Simulation summary

Task: estimate the GGA-PBE result for beta-NaS (P6₃/mmc, #194) (under 6 GPa pressure).
Answer: atomic volume 19.2 A^3/atom
In experiments on NaS (R-3m) at ambient pressure, the volume is 26.23 Å³/atom (diffraction).

Q: What does GGA-PBEsol give for Al₂PSb (R3m, #160) (under 8 GPa pressure)?
A: The atomic volume is 22.3 A^3/atom.

Q: What does SevenNet-0 (machine-learned potential) give for MoWLa₂N₆ (Pmm2, #25) (under 2.5 GPa pressure)?
A: The atomic volume is 13.5 A^3/atom.

Task: estimate the r²SCAN result for MoW₂S₉ (P3̄m1, #164).
Answer: atomic volume 25.3 A^3/atom